{"compound": "Cd2Mg2TeSe3", "space_group": "R3m, no. 160", "system": "constrained to the Mg2Zn2TeSe3 lattice", "method": "PET-OMat-S (machine-learned potential)", "lowest optical phonon at the zone centre (negative if imaginary) [cm⁻¹]": 19.64}
{"compound": "Nb2RuIrO8", "space_group": "Cmmm", "system": "+3% uniaxial strain along [010]", "method": "DFT-PBE", "longest distance from O to its first shell of neighbours [Å]": 2.097, "mean transverse strain [%]": -0.430}
{"compound": "TaW2Mo2 intermetallic", "space_group": "I4/mmm, no. 139", "method": "DFT (LDA)", "density of states within about 0.2 eV of the Fermi level [states/eV per atom]": 0.389}
{"compound": "ordered Sn0.5Ge0.5O", "space_group": "Cmc21, no. 36", "system": "at 4 GPa", "method": "HSE06@PBE", "computed smallest direct gap [eV]": 2.607}
{"compound": "Li2PdGa intermetallic", "space_group": "F-43m, no. 216", "method": "DFT-PBEsol", "lowest optical phonon at the zone centre (negative if imaginary) [cm⁻¹]": 155.6}
{"compound": "scandium silver chloride ScAgCl4", "space_group": "P2/m, no. 10", "method": "PET-OMat-S+D3(BJ) (machine-learned potential)", "lowest optical phonon at the zone centre (negative if imaginary) [cm⁻¹]": 36.04}
{"compound": "barium titanium lead oxide Ba2TiPbO6", "space_group": "Fm-3m, no. 225", "method": "TASK", "mean electron mass [electron masses]": 0.36}
{"compound": "manganese copper telluride MnCuTe2", "space_group": "P-3m1, no. 164", "method": "DFT-PBE", "density [g/cm³]": 7.062, "mean distance to the nearest neighbour [Å]": 2.806, "lattice constant a [Å]": 4.142, "lattice constant c [Å]": 5.913, "mean distance from the Cu site to its 8 nearest neighbours [Å]": 2.840}
{"compound": "iron lanthanum bismuth oxide FeLa2BiO6", "space_group": "R-3, no. 148", "system": "uniaxially strained by +1.6% along [1-100]", "method": "rSCAN", "largest spin moment on one atom [μB]": 4.085}
{"compound": "rock-salt tantalum mononitride", "method": "DFT-PBEsol", "volume [Å³ per atom]": 10.5, "experiment": "TaN (P6/mmm): volume 11.28 Å³/atom (diffraction)"}
{"compound": "MoWSe3Te", "system": "freestanding sheet, εxx = +1.5%, other strain components zero, x ∥ shortest lattice vector", "method": "PET-OMat-S (machine-learned potential)", "energy relative to the unstrained cell [meV/atom]": 2.232, "uniaxial stress, positive in tension [N/m]": 1.419}
{"compound": "SnSi4C5", "space_group": "I-4m2", "system": "+1.5% biaxial strain in the (100) plane, other dimensions held", "method": "GFN1-xTB (tight binding)", "mean electron mass [electron masses]": 0.45}
{"compound": "NbTeSe", "system": "freestanding sheet", "method": "DFT-PBEsol", "density of states within about 0.2 eV of the Fermi level [states/eV per atom]": 0.723}
{"compound": "gold aluminum oxide AuAlO2", "space_group": "R-3m, no. 166", "method": "DFT-PBE", "bulk modulus [GPa]": 173}
{"compound": "cesium platinum telluride CsPt2Te3", "space_group": "R-3m, no. 166", "method": "BLYP", "volume [Å³ per atom]": 36.4}
{"compound": "NiLaBN", "space_group": "P4/nmm, no. 129", "method": "DFT-r2SCAN", "density of states within about 0.2 eV of the Fermi level [states/eV per atom]": 0.435}
{"compound": "Ge2NCl", "system": "freestanding sheet, strained +1% along both in-plane axes", "method": "DFT-PBE", "computed smallest direct gap [eV]": 1.228}
{"compound": "Hf2GeSiO8", "space_group": "I-4", "system": "+1.5% biaxial strain in the (110) plane", "method": "DFT-PBE", "mean in-plane stress, positive in tension [GPa]": 5.343}
{"compound": "CoAgCu2 intermetallic", "space_group": "Pmm2, no. 25", "method": "DFT-PBEsol", "longest distance from Co to its first shell of neighbours [Å]": 2.659}
{"compound": "cubic perovskite yttrium monoaluminate", "system": "at 2.5 GPa", "method": "DFT-PBE", "computed smallest direct gap [eV]": 3.479}
{"compound": "ZrPtSi", "space_group": "P4/nmm", "method": "DFT (LDA)", "remark": "doubtful: it includes the strain energy of another functional's geometry", "energy relative to the F-43m order [meV/atom]": 543.8}
{"compound": "LuScB2S6", "space_group": "R-3", "method": "DFT-HSE06", "computed smallest direct gap [eV]": 3.206}
{"compound": "MoWS3Te", "space_group": "Imm2, no. 44", "system": "biaxial ε∥ = -2.25%, (010) plane", "method": "DFT (LDA)", "remark": "doubtful: the gap is so narrow that the bands may be crossed or inverted", "computed smallest direct gap [eV]": 0.760}
{"compound": "lutetium palladium silicide Lu2Pd2Si", "space_group": "P4/mbm, no. 127", "method": "PET-OMat-S (machine-learned potential)", "remark": "without LO-TO splitting", "top optical phonon [cm⁻¹]": 184}
{"compound": "MnRb3Ge2O7", "space_group": "C2/c, no. 15", "method": "PBE+U", "energy of formation [eV per atom]": -2.06}
{"compound": "In2Ga intermetallic", "space_group": "Cmcm, no. 63", "method": "DFT (LDA)", "density of states within about 0.4 eV of the Fermi level [states/eV per atom]": 0.414, "energy relative to the Fmmm order [meV/atom]": 10.11}
{"compound": "WMnZnAl9 intermetallic", "space_group": "P-6m2, no. 187", "method": "SevenNet-0 (machine-learned potential)", "shear modulus (Hill average) [GPa]": 13.09, "Young's modulus (Hill average) [GPa]": 37.53, "elastic constant C11 [GPa]": 135.5, "elastic constant C12 [GPa]": 101.0, "elastic constant C13 [GPa]": 71.63, "elastic constant C33 [GPa]": 106.6}
{"compound": "barium lead zirconium oxide BaPbZr2O6", "space_group": "Pmm2, no. 25", "system": "+3% (100) biaxial strain, out-of-plane dimension fixed", "method": "DFT-r2SCAN", "remark": "doubtful", "hole mass (harmonic mean over directions) [m_e]": 1.843}
{"compound": "Al3GaO6", "space_group": "R3", "method": "HSE06@PBE", "computed smallest direct gap [eV]": 6.731, "experiment": "Al3GaO6 (alloy, R-3c): band gap 7.88 eV (film, XPS energy-loss onset)"}
{"compound": "AuGa2", "space_group": "Fm-3m", "method": "r2SCAN+D4", "elastic constant C44 [GPa]": 7.22, "Poisson's ratio (Hill average)": 0.456, "longitudinal speed of sound in a polycrystal [km/s]": 3.159, "transverse speed of sound in a polycrystal [km/s]": 0.896, "elastic Debye temperature [K]": 114.7, "experiment": "Debye temperature 140 K (from 197Au recoil-free fraction, Mössbauer recoil-free fraction)"}
{"compound": "WVS2Se2", "space_group": "P-6m2, no. 187", "system": "constrained to the TaWS2Se2 lattice", "method": "DFT-PBE", "net moment [μB per atom]": 0.16}
{"compound": "InAlN2", "space_group": "Pmn21", "system": "+3% biaxial strain in the (001) plane", "method": "DFT-PBE", "mean electron mass [electron masses]": 0.15}